Computed values

orthorhombic GaAl3As4 (Amm2), +1.2% (100) biaxial strain / PET-MAD-S 1.6 (machine-learned potential) (remark: without LO-TO splitting) / ω_max(Γ) 373 cm-1
tetragonal La2VRuO6 (P4/mmm) / PET-OMat-S (machine-learned potential) (remark: not the ground state; without LO-TO splitting) / ω_max(Γ) 710 cm-1
ZnO (F-43m) / optB88-vdW+U (remark: without LO-TO splitting) / ω_max(Γ) 397 cm-1; vs measured: ZnO (P63mc): highest zone-centre phonon = 552 cm⁻¹ (the silent B1 mode, at 10 K, by inelastic neutron scattering, on a single crystal)
hexagonal Na3As (P63/mmc) / PW91 (remark: without LO-TO splitting) / ω_max(Γ) 204 cm-1
monoclinic Ta2S5 (C2/m) / GGA-PBE (remark: without LO-TO splitting) / ω_max(Γ) 490 cm-1
orthorhombic SnGeSi2O8 (Pmmm) / rigid-ion Morse (force field) (remark: without LO-TO splitting) / ω_max(Γ) 982 cm-1
CuAu-I-type Ga2SbAs, ε_biax = +2.25% in the (100) plane, all other strains zero / PET-OMAD-S+D3(BJ) (machine-learned potential) (remark: without LO-TO splitting) / ω_max(Γ) 236 cm-1
WSiC2 (I-42d) / GGA-PBEsol (remark: without LO-TO splitting) / ω_max(Γ) 710 cm-1
In2PAs (P-4m2) / DFT-LDA (remark: without LO-TO splitting) / ω_max(Γ) 304 cm-1
Ge5C3 (P-43m), +2% uniaxial strain along [001], other dimensions held / GGA-PBE (remark: without LO-TO splitting) / ω_max(Γ) 581 cm-1
In2SbAs (P-4m2), +1.5% uniaxial strain along [001] / MACE-MPA-0 (machine-learned potential) (remark: without LO-TO splitting) / ω_max(Γ) 197 cm-1
PbGeSe3 (P3m1) / rVV10 (remark: without LO-TO splitting) / ω_max(Γ) 197 cm-1
hexagonal Na2Be3S4 (P-6m2) / GGA-PBEsol (remark: without LO-TO splitting) / ω_max(Γ) 729 cm-1
rhombohedral MgHgSe2 (R3m), lattice parameters set to MgHgS2 values / GGA-PBEsol (remark: without LO-TO splitting) / ω_max(Γ) 347 cm-1
orthorhombic InGaNSb (Pmm2) / GGA-PBE (remark: without LO-TO splitting) / ω_max(Γ) 506 cm-1
Ga2TeSe, two-dimensional structure, uniaxial ΔL/L0 = +2% along the in-plane direction orthogonal to a shortest lattice vector / r²SCAN (remark: without LO-TO splitting) / ω_max(Γ) 289 cm-1
Cd2PI (R3m), -1.5% biaxial strain in the (0001) plane / DFT-LDA (remark: without LO-TO splitting) / ω_max(Γ) 315 cm-1
rhombohedral Hf2PtNiSn2 (R3m) / MACE-MPA-0 (machine-learned potential) (remark: without LO-TO splitting) / ω_max(Γ) 215 cm-1
MoSeTe, two-dimensional structure / PET-OMat-S (machine-learned potential) (remark: without LO-TO splitting) / ω_max(Γ) 316 cm-1
orthorhombic SrCu2O3 (Cmmm) / DFT-LDA (remark: without LO-TO splitting) / ω_max(Γ) 624 cm-1
2H-SiC (P63mc), +0.75% (0001) biaxial strain / DFT-LDA (remark: without LO-TO splitting) / ω_max(Γ) 845 cm-1; vs measured: unstrained SiC (3C (zinc blende), F-43m): highest zone-centre phonon = 797.5 cm⁻¹ (292 K, FTIR reflectance)
rhombohedral Hg2SSe (R-3m) / GGA-PBE (remark: without LO-TO splitting) / ω_max(Γ) 170 cm-1
tiemannite (HgSe) / PET-MAD-S 1.6 (machine-learned potential) (remark: without LO-TO splitting) / ω_max(Γ) 111 cm-1; vs measured: highest zone-centre phonon = 133 cm⁻¹ (90 K, Raman scattering)
Cu3Al (P4/mmm), -3% uniaxial strain along [001] / EAM (force field) (remark: without LO-TO splitting) / ω_max(Γ) 314 cm-1
AlN (F-43m), -0.8% biaxial strain in the (001) plane / GGA-PBEsol (remark: without LO-TO splitting) / ω_max(Γ) 664 cm-1; vs measured: AlN (F-43m): highest zone-centre phonon = 646 cm⁻¹ (film, infrared spectroscopic ellipsometry)
rhombohedral Zr3N (R-3c), -1.5% (0001) biaxial strain / PET-OMAD-S (machine-learned potential) (remark: without LO-TO splitting) / ω_max(Γ) 534 cm-1
WO3 (Pm-3m), +1.5% biaxial strain in the (001) plane, other dimensions held / BLYP (remark: without LO-TO splitting) / ω_max(Γ) 552 cm-1
Cu3TaSe4 (P-43m) / r²SCAN (remark: without LO-TO splitting) / ω_max(Γ) 279 cm-1
tetragonal La2ScAlO6 (P4/mmm) / GGA-PBEsol (remark: without LO-TO splitting) / ω_max(Γ) 754 cm-1
InGaSe2 (R3m) / DFT-LDA (remark: without LO-TO splitting) / ω_max(Γ) 274 cm-1
trigonal In3GaN3As (P3m1), [0001], [11-20] shear strain component = +4.5% / PET-OMAD-S (machine-learned potential) (remark: without LO-TO splitting) / ω_max(Γ) 550 cm-1
4H-Ge, +0.75% (10-10) biaxial strain / Tersoff (force field) (remark: without LO-TO splitting) / ω_max(Γ) 328 cm-1; vs measured: unstrained Ge (diamond, Fd-3m): highest zone-centre phonon = 300.7 cm⁻¹ (single crystal, 298 K, Raman scattering)